DFT results

Task: estimate the DFT (PBE) result for MgZnO2 (space group R-3m).
Answer: bulk modulus 158 GPa

Task: estimate the DFT (PBE) result for B2 ScAg (space group Pm-3m).
Answer: bulk modulus 81 GPa

Q: What does DFT (PBEsol) give for tetragonal NiCu2Zn (space group P4/mmm) (+3% uniaxial strain along [001], other dimensions held)?
A: The DOS near E_F (about ±0.2 eV) is 0.297 states/eV per atom, the energy relative to the unstrained structure is 6.652 meV/atom and the σ (uniaxial, tension positive) is 6.308 GPa.

In the lab, unstrained GeS (Pnma) shows a smallest direct gap of 1.6 eV (single crystal, room-temperature absorption).
Task: estimate the PBE+SOC result for cubic GeS (space group Fm-3m) (on the lattice of GeSe) (remark: doubtful: the gap is so narrow that the bands may be crossed or inverted).
Answer: calculated minimum vertical band gap 0.113 eV

Task: estimate the MACE-MPA-0 (machine-learned potential) result for MoVP2 (space group Imm2).
Answer: G_VRH 135.6 GPa, isotropic Young's modulus in the Voigt–Reuss–Hill (VRH) scheme 330.9 GPa, Poisson's ratio (Hill) 0.220, polycrystalline longitudinal sound velocity 7.684 km/s, polycrystalline shear wave velocity 4.603 km/s and Debye temperature from elastic wave velocities 636.0 K

Task: estimate the DFT (PBEsol) result for tetragonal TaWC2 (space group P4/mmm) (+2.4% biaxial strain in the (001) plane) (remark: doubtful).
Answer: energy relative to the unstrained structure 31.24 meV/atom

Task: estimate the WC result for antiperovskite Fe3AlC.
Answer: net magnetization 0.60 Bohr magnetons per atom

Task: estimate the MACE-MPA-0 (machine-learned potential) result for hexagonal Y2CrMnO6 (space group P-6m2) (-2.4% biaxial strain in the (10-10) plane).
Answer: energy relative to the unstrained structure 10.90 meV/atom and mean in-plane normal stress in the tension-positive convention -5.784 GPa

Q: What does optB88-vdW give for a sheet of NbSe2 (+1% uniaxial strain in its plane, at right angles to a shortest lattice vector)?
A: The DOS near E_F (about ±0.2 eV) is 0.947 states/eV per atom, the energy relative to the unstrained structure is 0.890 meV/atom and the 2D uniaxial stress σ (positive in tension) is 0.770 N/m.

Q: What does HSE06@PBE give for monoclinic HfSiGeO6 (space group P2)?
A: The calculated minimum vertical band gap is 6.250 eV.

Q: What does DFT (PBE) give for orthorhombic ordered In0.5Ga0.25Al0.25Sb (space group Pmm2)?
A: The mean atomic volume is 33.2 Å³/atom.

Task: estimate the DFT (PBE) result for hexagonal KMoAsCl2 (space group P-6m2).
Answer: crystal density 3.383 g/cm3, avg. NN distance r_NN 2.604 angstrom, unit cell dimension a 4.269 angstrom, c 8.735 angstrom and average nearest-neighbor distance at the 5-coordinate Mo site 2.478 angstrom